HSE06 gives Rh4AlGaSi4 [C2/m] an average DOS within approximately ±0.4 eV of the Fermi level of 0.200 states/eV per atom, a maximum zone-centre phonon frequency ω_max of the modelled cell of 425.2 cm⁻¹ and an alloy formation enthalpy from the P-3m1 parent compounds Rh2AlSi2 and Rh2GaSi2 of 0.099 meV atom⁻¹. r2SCAN+D3(BJ) gives Ag2Pd2Al3 [Imm2] an average DOS within approximately ±0.4 eV of the Fermi level of 0.293 states/eV per atom. r2SCAN predicts that Sc3SiN [P4/mbm] has an average DOS within approximately ±0.4 eV of the Fermi level of 0.676 states/eV per atom. HSE06 gives In4Pb [C2/m] an average DOS within approximately ±0.4 eV of the Fermi level of 0.415 states/eV per atom. HSE06 gives Co3Ni [P-6m2] (remark: doubtful: the cells may be in different spin or electronic states, so their differences needn't come from the stated change) an average DOS within approximately ±0.4 eV of the Fermi level of 0.449 states/eV per atom, a degree of spin polarisation around E_F of -54.49 % and a largest atomic spin magnetic moment of 2.086 Bohr magnetons. HSE06 gives Cd3HgSe4 [Pm-3m] an average DOS within approximately ±0.4 eV of the Fermi level of 0.143 states/eV per atom and a maximum zone-centre phonon frequency ω_max of the modelled cell of 154.0 cm⁻¹. PBEsol predicts that Rh3Sn [Fmmm] has an average DOS within approximately ±0.4 eV of the Fermi level of 1.085 states/eV per atom. rev-vdW-DF2 gives Sr2Sc2InGa [Imma] an average DOS within approximately ±0.4 eV of the Fermi level of 0.736 states/eV per atom and an alloy formation enthalpy from the P4/nmm parent compounds SrScIn and SrScGa of 6.157 meV atom⁻¹. HSE06 gives dimanganese boride (Mn2B) [I4/mcm] an average DOS within approximately ±0.4 eV of the Fermi level of 0.534 states/eV per atom. TM gives Ti2Ge [I4/mcm] an average DOS within approximately ±0.4 eV of the Fermi level of 0.620 states/eV per atom. r2SCAN gives Pt2InF8 [C2/m] an average DOS within approximately ±0.4 eV of the Fermi level of 0.222 states/eV per atom. rSCAN gives Ta10PdPt [C2/m] an average DOS within approximately ±0.4 eV of the Fermi level of 0.829 states/eV per atom. TM gives Ru2ZrGe [P4/mmm] an average DOS within approximately ±0.4 eV of the Fermi level of 0.229 states/eV per atom. r2SCAN predicts that PdPtSn2 [Pmn21] has an average DOS within approximately ±0.4 eV of the Fermi level of 0.264 states/eV per atom, a maximum zone-centre phonon frequency ω_max of the modelled cell of 190.7 cm⁻¹ and an alloy formation enthalpy from the Pnma parent compounds PdSn and PtSn of -14.60 meV atom⁻¹. HSE06 gives Ga4Al3N4As3 [R3m] an average DOS within approximately ±0.4 eV of the Fermi level of 0.052 states/eV per atom. r2SCAN gives Ca2FeCo3Si4 [C222] an average DOS within approximately ±0.4 eV of the Fermi level of 0.504 states/eV per atom, a maximum zone-centre phonon frequency ω_max of the modelled cell of 419.1 cm⁻¹ and an alloy formation enthalpy from the I4/mmm parent compounds CaFe2Si2 and CaCo2Si2 of 16.13 meV atom⁻¹. HISS predicts that PtAu2Al [I4/mcm] has an average DOS within approximately ±0.4 eV of the Fermi level of 0.297 states/eV per atom. HSEsol gives Ba2BeAs2 [Cmc21] an average DOS within approximately ±0.4 eV of the Fermi level of 0.066 states/eV per atom. r2SCAN predicts that NbWRu6Si4 [I4/mmm] (at 6 GPa) has an average DOS within approximately ±0.4 eV of the Fermi level of 0.447 states/eV per atom. PBEsol+D3(BJ) predicts that BePbSb2 [I-42d] has an average DOS within approximately ±0.4 eV of the Fermi level of 0.177 states/eV per atom. vdW-DF-C09 predicts that Sn3PbGe2Si2 [C2] has an average DOS within approximately ±0.4 eV of the Fermi level of 0.099 states/eV per atom. PBEsol gives Mg2Er [I41/amd] an average DOS within approximately ±0.4 eV of the Fermi level of 2.307 states/eV per atom, a degree of spin polarisation around E_F of -66.55 % and a largest atomic spin magnetic moment of 2.413 Bohr magnetons. Measurements on Mg2Er (P63/mmc) find an ordered moment of 7.6 μB (for Er, 3.7 K, neutron powder diffraction). optB88-vdW predicts that HfTi2C3 [P-3m1] (at 15 GPa) has an average DOS within approximately ±0.4 eV of the Fermi level of 0.132 states/eV per atom. r2SCAN predicts that Nb2WB6 [R-3m] has an average DOS within approximately ±0.4 eV of the Fermi level of 0.373 states/eV per atom and a maximum zone-centre phonon frequency ω_max of the modelled cell of 840.2 cm⁻¹.